Simulation summary

Formula & Space group & Case & Theory & Volume per atom [A^3/atom] & experiment \\
\hline
SiGe & P$\bar{3}$m1, #164 & - & DFT (r2SCAN) & 21.3 & - \\
CsSnF3 & R3c & - & DFT-LDA & 20.3 & CsSnF3 (P21/c): volume = 22.72 Å³/atom (296 K, diffraction) \\
beryllium mercury zinc selenide Be$_2$HgZn$_2$Se$_5$ & R3m, #160 & -1.5% axial strain in the [11$\bar{2}$0] direction & DFT (r2SCAN) & 21.6 & - \\
Na5PO4Te & P4/nmm & - & HSEsol+SOC & 18.6 & - \\
MnGe$_3$Te$_4$ & R$\bar{3}$m, #166 & - & MACE-MPA-0 (machine-learned potential) & 26.5 & - \\
AgCu4CoSn2 & Pmm2 & - & DFT (PBEsol) & 14.3 & - \\
rhombohedral elemental bismuth & - & - & PET-OMAD-S (machine-learned potential) & 34.4 & volume = 35.38 Å³/atom (diffraction) \\
lanthanum cobalt aluminum sulfide La$_3$CoAlS$_7$ & P6$_3$, #173 & without spin polarization & DFT (r2SCAN) & 22.4 & - \\